Calculated properties

compound & symmetry & case & experiment & method & remark & result \\
\hline
AuCo$_{2}$Si$_{4}$ & No. 166 & silver-on-gold substitution, sublattice concentration 1/4 & - & vdW-DF3-opt2 & doubtful: it includes the strain energy of another functional's geometry & substitution energy 0.62 eV \\
lanthanum indate & No. 11 & - & LaInO3 (Pnma): volume 13.97 Å³/atom (295 K, diffraction) & PBEsol & - & volume 16.1 Å³/atom \\
tetragonal N$_{3}$Nb$_{4}$ & - & iridium-on-niobium substitution (5-fold site), sublattice concentration 1/20 & - & HSE06 & - & density of states within about 0.4 eV of the Fermi level 0.338 states/eV per atom \\
Au$_{3}$InSb$_{2}$(100) surface & No. 139 & 7.9 Å thin film & - & r2SCAN+SOC & doubtful & density of states within about 0.2 eV of the Fermi level 0.521 states/eV per atom \\
Ge$_{3}$La$_{3}$Sc$_{2}$ & No. 193 & neutral germanium-on-scandium antisite, 32-atom simulation cell, with respect to the elemental phases & - & PBEsol & - & formation energy 0.18 eV \\
AsAuSr(11$\bar{2}$0) surface & No. 187 & 8.9 Å thin film & - & r2SCAN+SOC & doubtful: it includes the strain energy of another functional's geometry & surface energy 0.83 J/m2 \\
geikielite (MgTiO3) & R-3 & Y substituting for Ti, 1 in 8 & - & MS1 & - & net spin moment of the cell 1 μB; largest spin moment on one atom 0.112 μB \\
AuGa$_{3}$Rh(110) surface & No. 12 & 13.1 Å thin film & - & PBEsol & - & work function 4.59 eV \\
CrCs$_{2}$I$_{6}$In & No. 225 & - & - & mBEEF & not the ground state & largest spin moment on one atom 3.299 μB \\
BaO$_{4}$SnSr & No. 63 & - & - & SevenNet-0 (machine-learned potential) & - & formation energy -2.39 eV/atom \\
HfMgZn(100) surface & No. 129 & 9.6 Å thin film & - & r2SCAN & - & computed band gap 0.00 eV \\
CdPSbSn & No. 24 & iron-on-tin substitution, sublattice concentration 1/8 & - & HISS & doubtful: the cell isn't fully relaxed & computed gap between filled and empty levels 0.000 eV; net spin moment of the cell 4 μB; largest spin moment on one atom 3.649 μB \\
α-UO3 & P-3m1 & - & UO3 (orthorhombic): formation enthalpy -1223.8 kJ/mol (298 K) & SevenNet-0 (machine-learned potential) & - & formation energy -3.02 eV/atom \\
C$_{3}$CoP$_{3}$Sr$_{3}$ & No. 176 & - & - & SevenNet-l3i5 (machine-learned potential) & - & volume 24.0 Å³/atom \\
GeSi$_{7}$Sn$_{6}$ & No. 44 & bismuth-on-tin substitution (site 6 of 6), sublattice concentration 1/12 & - & MACE-MPA-0 (machine-learned potential) & - & substitution energy 0.78 eV \\
PdAuCuSn2 & P3m1 & (11-20) surface, 4.4 Å film & - & r2SCAN & doubtful & work function 4.22 eV \\
Ge$_{2}$H$_{3}$In$_{3}$SnSr$_{3}$ & No. 146 & - & - & rSCAN & doubtful: it includes the strain energy of another functional's geometry & formation energy -0.49 eV/atom \\
Fe$_{2}$Ni$_{5}$Pt$_{2}$(001) surface & No. 12 & 18.7 Å thin film & - & PBEsol & - & net magnetic moment 1.07 μB/atom \\
B$_{6}$MoZr$_{2}$ & No. 191 & titanium-on-zirconium substitution, sublattice concentration 1/12 & - & MACE-MPA-0 (machine-learned potential) & - & substitution energy -0.05 eV \\
Mo$_{2}$S$_{3}$Te & No. 10 & atomically thin sheet, 1-layer & - & r2SCAN+D3(BJ) & doubtful & electron affinity 4.70 eV \\
strontium stannate & No. 20 & neutral vacant strontium site (5-fold site), calculated in a cell of 40 atoms & - & DD-r2SCANH & - & computed gap between filled and empty levels 3.606 eV; net spin moment of the cell 2 μB; largest spin moment on one atom 0.595 μB \\
RbVOI4 & C2/m & - & - & r2SCAN+D3(BJ) & - & density of states within about 0.4 eV of the Fermi level 0.376 states/eV per atom; spin polarisation near the Fermi level 5.67 %; largest spin moment on one atom 1.315 μB \\
La2Ir3CuAl4 & C222 & neutral Al interstitial, 30-atom cell, from the pure elements & - & r2SCAN & - & formation energy 1.43 eV \\
Li$_{2}$MgO$_{4}$Ti & No. 119 & - & - & HSE06 & - & volume 8.9 Å³/atom \\